{"compound": "tetragonal Li3BiTe4", "space_group": "No. 139", "method": "PET-MAD-S 1.6 (machine-learned potential)", "remark": "without LO-TO splitting", "maximum zone-center phonon frequency (no LO-TO splitting) [cm⁻¹]": 216}
{"compound": "rhombohedral K2O", "space_group": "No. 166", "method": "PBEsol", "remark": "without LO-TO splitting", "maximum zone-center phonon frequency (no LO-TO splitting) [cm⁻¹]": 291}
{"compound": "cubic HfPdNiGa", "space_group": "No. 216", "method": "MACE-MPA-0 (machine-learned potential)", "remark": "without LO-TO splitting", "maximum zone-center phonon frequency (no LO-TO splitting) [cm⁻¹]": 167}
{"compound": "Fe3B2", "space_group": "P4/mbm", "method": "PET-OMat-S (machine-learned potential)", "remark": "without LO-TO splitting", "maximum zone-center phonon frequency (no LO-TO splitting) [cm⁻¹]": 671}
{"compound": "trigonal ScGaN2", "space_group": "No. 156", "system": "under an applied pressure of 1.5 GPa", "method": "PBEsol", "remark": "without LO-TO splitting", "maximum zone-center phonon frequency (no LO-TO splitting) [cm⁻¹]": 623}
{"compound": "tetragonal Lu2Sc3Ga2N7", "space_group": "No. 107", "method": "MACE-MPA-0 (machine-learned potential)", "remark": "without LO-TO splitting", "maximum zone-center phonon frequency (no LO-TO splitting) [cm⁻¹]": 655}
{"compound": "trigonal ScBN2", "space_group": "No. 156", "method": "PBEsol", "remark": "without LO-TO splitting", "maximum zone-center phonon frequency (no LO-TO splitting) [cm⁻¹]": 1064}
{"compound": "tetragonal AgAu2PSe4", "space_group": "No. 121", "method": "PET-MAD-S 1.6+D3(BJ) (machine-learned potential)", "remark": "without LO-TO splitting", "maximum zone-center phonon frequency (no LO-TO splitting) [cm⁻¹]": 344}
{"compound": "hexagonal Zr2NiSi3", "space_group": "No. 194", "method": "HSE06", "remark": "without LO-TO splitting", "maximum zone-center phonon frequency (no LO-TO splitting) [cm⁻¹]": 427}
{"compound": "ε-FeSi", "system": "under an applied pressure of 8 GPa", "method": "PET-OMat-S (machine-learned potential)", "remark": "without LO-TO splitting", "maximum zone-center phonon frequency (no LO-TO splitting) [cm⁻¹]": 492, "lab value": "FeSi (cubic, P213) at ambient pressure: highest zone-centre phonon = 466 cm⁻¹ (single crystal, 20 K, infrared reflectivity with Kramers-Kronig analysis)"}
{"compound": "cubic AgCd", "space_group": "No. 221", "system": "+2.25% biaxial strain parallel to (001), zero out-of-plane strain", "method": "PET-OMat-S (machine-learned potential)", "remark": "without LO-TO splitting", "maximum zone-center phonon frequency (no LO-TO splitting) [cm⁻¹]": 108}
{"compound": "orthorhombic Sr3In2SnGe", "space_group": "No. 44", "method": "PET-OMat-S (machine-learned potential)", "remark": "without LO-TO splitting", "maximum zone-center phonon frequency (no LO-TO splitting) [cm⁻¹]": 184}
{"compound": "monoclinic CrRu2Ir6", "space_group": "No. 12", "method": "MACE-MPA-0 (machine-learned potential)", "remark": "without LO-TO splitting", "maximum zone-center phonon frequency (no LO-TO splitting) [cm⁻¹]": 234}
{"compound": "cubic Sr2UZnO6", "space_group": "No. 225", "method": "PBEsol", "remark": "without LO-TO splitting", "maximum zone-center phonon frequency (no LO-TO splitting) [cm⁻¹]": 785}
{"compound": "orthorhombic Mo4Ni", "space_group": "No. 69", "method": "SevenNet-0 (machine-learned potential)", "remark": "without LO-TO splitting", "maximum zone-center phonon frequency (no LO-TO splitting) [cm⁻¹]": 223}
{"compound": "Cr3Fe5", "space_group": "Cmmm", "method": "PET-OMat-S (machine-learned potential)", "remark": "without LO-TO splitting", "maximum zone-center phonon frequency (no LO-TO splitting) [cm⁻¹]": 291}
{"compound": "ZrPo", "space_group": "P63/mmc", "system": "+1.5% uniaxial strain along [1-100], other dimensions held", "method": "r2SCAN", "remark": "without LO-TO splitting", "maximum zone-center phonon frequency (no LO-TO splitting) [cm⁻¹]": 162}
{"compound": "Mn2Co3Al", "space_group": "Cmmm", "method": "PET-OMat-S (machine-learned potential)", "remark": "without LO-TO splitting", "maximum zone-center phonon frequency (no LO-TO splitting) [cm⁻¹]": 360}
{"compound": "Y3Ga5O12", "space_group": "Ia-3d", "method": "r2SCAN", "remark": "without LO-TO splitting", "maximum zone-center phonon frequency (no LO-TO splitting) [cm⁻¹]": 750}
{"compound": "orthorhombic Zr2NbRh2", "space_group": "No. 71", "method": "PBEsol", "remark": "without LO-TO splitting", "maximum zone-center phonon frequency (no LO-TO splitting) [cm⁻¹]": 244}
{"compound": "cubic PtCuGaZn", "space_group": "No. 216", "method": "HSE06", "remark": "without LO-TO splitting", "maximum zone-center phonon frequency (no LO-TO splitting) [cm⁻¹]": 175}
{"compound": "trigonal NaPbLaBr6", "space_group": "No. 143", "method": "PET-MAD-S 1.6 (machine-learned potential)", "remark": "without LO-TO splitting", "maximum zone-center phonon frequency (no LO-TO splitting) [cm⁻¹]": 152}
{"compound": "cubic LiLuNiPb", "space_group": "No. 216", "method": "PET-OMat-S (machine-learned potential)", "remark": "without LO-TO splitting", "maximum zone-center phonon frequency (no LO-TO splitting) [cm⁻¹]": 349}
{"compound": "monoclinic Nb2V2B3", "space_group": "No. 12", "method": "PBEsol", "remark": "without LO-TO splitting", "maximum zone-center phonon frequency (no LO-TO splitting) [cm⁻¹]": 688}
{"compound": "tetragonal LaPdPtGe2", "space_group": "No. 119", "method": "HSE06", "remark": "without LO-TO splitting", "maximum zone-center phonon frequency (no LO-TO splitting) [cm⁻¹]": 229}
{"compound": "Sr4Zr4O11", "space_group": "Amm2", "method": "MACE-MPA-0 (machine-learned potential)", "remark": "without LO-TO splitting", "maximum zone-center phonon frequency (no LO-TO splitting) [cm⁻¹]": 711}
{"compound": "tetragonal CrPt6Tl", "space_group": "No. 123", "method": "SevenNet-l3i5 (machine-learned potential)", "remark": "without LO-TO splitting", "maximum zone-center phonon frequency (no LO-TO splitting) [cm⁻¹]": 223}
{"compound": "MnFeS2", "space_group": "P-4m2", "method": "LDA", "remark": "doubtful; without LO-TO splitting", "maximum zone-center phonon frequency (no LO-TO splitting) [cm⁻¹]": 422}
{"compound": "Ru3Ni2Co2", "space_group": "R-3m", "method": "MACE-MPA-0 (machine-learned potential)", "remark": "without LO-TO splitting", "maximum zone-center phonon frequency (no LO-TO splitting) [cm⁻¹]": 247}
{"compound": "orthorhombic ZrTaPd8", "space_group": "No. 65", "method": "MACE-MPA-0 (machine-learned potential)", "remark": "without LO-TO splitting", "maximum zone-center phonon frequency (no LO-TO splitting) [cm⁻¹]": 199}
{"compound": "cubic RuNiPtTi", "space_group": "No. 216", "method": "SOGGA", "remark": "without LO-TO splitting", "maximum zone-center phonon frequency (no LO-TO splitting) [cm⁻¹]": 192}
{"compound": "hexagonal Sc3FeGa3Ge2", "space_group": "No. 189", "method": "SevenNet-l3i5 (machine-learned potential)", "remark": "without LO-TO splitting", "maximum zone-center phonon frequency (no LO-TO splitting) [cm⁻¹]": 254}